Measurements on WNa3N3 (Cc) find a volume of 15.37 Å³/atom (293 K, diffraction). r2SCAN meta-GGA predicts that WNa3N3 in No. 9 has an average volume per atom of 15.2 Å³/atom.